{"formula": "orthorhombic Si4CGe3", "sg": "No. 38", "case": "under an applied pressure of 6 GPa", "xc": "DFT (PBEsol)", "volume [Å³/atom]": 17}
{"formula": "tetragonal PbS2 (lead(IV) sulfide)", "sg": "No. 140", "case": "+1.2% [100] uniaxial strain", "xc": "PET-OMAD-S (machine-learned potential)", "volume [Å³/atom]": 23}
{"formula": "SnInAsSe", "sg": "P3m1", "xc": "optB86b-vdW", "volume [Å³/atom]": 29}
{"formula": "rhombohedral WAl5", "sg": "No. 155", "xc": "HISS", "volume [Å³/atom]": 15}
{"formula": "orthorhombic ordered CdS0.4Te0.6", "sg": "No. 44", "xc": "Stillinger-Weber (force field)", "volume [Å³/atom]": 30}
{"formula": "tetragonal CaNiPN", "sg": "No. 129", "xc": "DFT-LDA", "volume [Å³/atom]": 13}
{"formula": "AgCNS", "sg": "C2/c", "xc": "DFT (PBEsol)", "volume [Å³/atom]": 17, "observed": "volume = 18.00 Å³/atom (293 K, diffraction)"}
{"formula": "HgTe", "sg": "P42/mnm", "xc": "PBEsol+D3(BJ)", "volume [Å³/atom]": 35, "observed": "HgTe (F-43m): volume = 34.01 Å³/atom (diffraction)"}
{"formula": "rhombohedral BeZnSTe", "sg": "No. 160", "case": "+1.6% [0001] uniaxial strain", "xc": "DFT-LDA", "volume [Å³/atom]": 20}
{"formula": "TiWB", "sg": "Cmcm", "xc": "r2SCAN meta-GGA", "volume [Å³/atom]": 12}
{"formula": "Mg5GaSn", "sg": "P4/mmm", "xc": "PET-OMAD-S (machine-learned potential)", "volume [Å³/atom]": 22}
{"formula": "1T-hafnium disulfide", "sg": "No. 164", "xc": "r2SCAN+D3(BJ)", "volume [Å³/atom]": 22}
{"formula": "η-manganese(II) nitride", "sg": "No. 139", "case": "-1.5% biaxial strain parallel to (001)", "xc": "DFT (PBEsol)", "remark": "doubtful: the cells may be in different spin or electronic states, so their differences needn't come from the stated change", "volume [Å³/atom]": 9}
{"formula": "NbOs3", "sg": "Pm-3m", "xc": "N12", "volume [Å³/atom]": 15}
{"formula": "trigonal Hf2Zr3N4", "sg": "No. 164", "xc": "r2SCAN+SOC", "volume [Å³/atom]": 13}
{"formula": "orthorhombic CaO3", "sg": "No. 41", "xc": "r2SCAN meta-GGA", "volume [Å³/atom]": 12}
{"formula": "monoclinic Cu2Sc2STe3", "sg": "No. 5", "xc": "r2SCAN meta-GGA", "volume [Å³/atom]": 23}
{"formula": "hexagonal Ti4PN2S", "sg": "No. 187", "xc": "BEEF-vdW", "volume [Å³/atom]": 12}
{"formula": "ZnCd5S4Se2", "sg": "Cm", "xc": "PET-OMat-S (machine-learned potential)", "volume [Å³/atom]": 26}
{"formula": "LaHfGe", "sg": "P4/nmm", "xc": "optB86b-vdW", "volume [Å³/atom]": 25}
{"formula": "trigonal Ga6P2AsSb3", "sg": "No. 156", "case": "+2.4% [0001] uniaxial strain", "xc": "DFT (PBEsol)", "volume [Å³/atom]": 25}
{"formula": "Nb2PdSi2", "sg": "Immm", "case": "+1.5% uniaxial strain along [100]", "xc": "r2SCAN+rVV10", "volume [Å³/atom]": 15}
{"formula": "InTe", "sg": "Fm-3m", "xc": "DFT (PBEsol)", "volume [Å³/atom]": 29, "observed": "volume = 29.22 Å³/atom (diffraction)"}
{"formula": "orthorhombic InGa2P2Sb", "sg": "No. 44", "case": "-2.25% [010] uniaxial strain", "xc": "r2SCAN meta-GGA", "volume [Å³/atom]": 24}